Simulation summary

r2SCAN gives CsSmO₂ [#194] (remark: 4f moments left out) a magnetic moment of 0.0 μB/atom. optB86b-vdW gives Gd₂C (digadolinium carbide) [#166] a magnetic moment of 5.1 μB/atom. Measurements on it find a saturation moment per atom of 5.2 μB (anti-CdCl2-type layered rhombohedral, single crystal, 2 K, vibrating sample magnetometry). RPA, on RPBE's structures predicts that the (001) Y₂Rh₂Zn surface [#71] has an adsorption energy of O in the RPA of -2.16 eV. the study of a defect (r2SCAN, against HSE06's band edges, with one trapped carrier's self-interaction removed) predicts that hydrogen in an interstitial position (Hᵢ) in Sn₂OF₅ [#12] has a defect's formation energy in mid-gap, under the growth that favours it of 0.53 eV.